Calculated properties

- triclinic GaAlIn2Te6 [P1]: r2SCAN lowest ω_opt(Γ) (< 0 if imaginary) 33.71 cm-1
- orthorhombic SrBa [Cmmm]: WC density of electronic states g(E) within roughly 0.2 eV on either side of the Fermi level 0.912 states/eV per atom, average Fermi velocity 3.718 10⁵ m/s, direction-averaged Drude plasma frequency 2.787 eV, (ρλ)_avg over directions 27.77 10⁻¹⁶ Ω m²
- h-boron nitride, +1.2% shear, axes [11-20] and [0001]: rVV10 lowest ω_opt(Γ) (< 0 if imaginary) 46.58 cm-1
- monoclinic Hf2TeSe4S2 [C2]: rVV10 formation energy -0.9 eV per atom
- Ga2O3 [Pbcn], +1% biaxial strain in the (010) plane: PBEsol (remark: without LO-TO splitting) maximum zone-center phonon frequency (no LO-TO splitting) 691 cm-1; vs lab value: Ga2O3 (C2/m): highest zone-centre phonon = 767 cm⁻¹ (at room temperature, by Raman scattering, on a single crystal)
- brannerite-type copper metavanadate [C2/m]: PBEsol maximum atom-resolved spin moment 0.575 μB; vs lab value: CuV2O6 (triclinic, P-1): ordered moment = 0.72 μB (for Cu, 0 K, powder neutron diffraction with NMR extrapolation)
- triclinic Al5Mg [P1]: HSE06 density of electronic states g(E) within roughly 0.2 eV on either side of the Fermi level 0.386 states/eV per atom
- YRhH6 [R-3m]: r2SCAN average electron effective mass 0.54 m_e
- cubic nickel orthosilicate [Fd-3m], +1.6% biaxial strain parallel to (110): SevenNet-0 (machine-learned potential) lowest ω_opt(Γ) (< 0 if imaginary) 113.8 cm-1
- monoclinic GaAl3Fe2 [C2], +0.5% biaxial strain parallel to (001): MN15 calculated minimum direct band gap 2.675 eV
- tetragonal RuIr3 [P4/mmm]: r²SCAN+SOC volume per atom 14 Å³/atom
- CoZn [Pm-3m]: r2SCAN density of electronic states g(E) within roughly 0.2 eV on either side of the Fermi level 1.561 states/eV per atom, average Fermi velocity 2.534 10⁵ m/s, spin polarization near EF -72.52 %
- tetragonal Zn2Cu4Y [I4/mmm]: HSE06 (remark: doubtful: it includes the strain energy of another functional's geometry) formation energy -0.2 eV per atom
- La2PdCu3 [Pmm2]: HSE06 density of electronic states g(E) within roughly 0.2 eV on either side of the Fermi level 0.564 states/eV per atom
- Li4CuNCl2 [Immm]: AM05 formation energy -1.1 eV per atom
- tetragonal OsCaO4 [I41/a]: MS-PBEl average electron effective mass 2.03 m_e
- triclinic scandium dioxide [P-1], +3% strain along [001], no Poisson relaxation: r2SCAN density of electronic states g(E) within roughly 0.2 eV on either side of the Fermi level 0.319 states/eV per atom, E(ε) − E(0) 6.429 meV per atom, applied uniaxial stress (σ > 0 for tension) 5.974 GPa
- rhombohedral Mo3WZr2 [R-3m]: r2SCAN density of electronic states g(E) within roughly 0.2 eV on either side of the Fermi level 0.497 states/eV per atom, direction-averaged Drude plasma frequency 5.012 eV, Drude ħω_p (ab-plane component) 5.073 eV, c-axis Drude plasma frequency 4.888 eV, (ρλ)_avg over directions 12.46 10⁻¹⁶ Ω m², product of resistivity and electron mean free path in the ab plane 12.11 10⁻¹⁶ Ω m²
- orthorhombic AlIn3AsSb3 [Amm2]: HSE12s calculated electronic band gap 0.4 eV
- trigonal HgCdTe2 [P3m1]: rev-vdW-DF2 formation energy -0.2 eV per atom
- monoclinic Hg3Cd2STe4 [Cm], -1.6% [010] uniaxial strain: N12 E(ε) − E(0) 1.212 meV per atom, applied uniaxial stress (σ > 0 for tension) -0.675 GPa
- γ-magnesium silver antimonide: r2SCAN crystal density 6.108 g/cm³, average distance from each atom to its closest neighbor 2.820 Å, cell parameter a 6.512 Å, average Ag-site bond length (8 nearest neighbors) 2.820 Å
- Ca2PdO4 [Cmmm]: MACE-MPA-0 (machine-learned potential) formation energy -2.1 eV per atom
- rhombohedral AlCuPdBa [R3m]: HSE06 (remark: without LO-TO splitting) maximum zone-center phonon frequency (no LO-TO splitting) 274 cm-1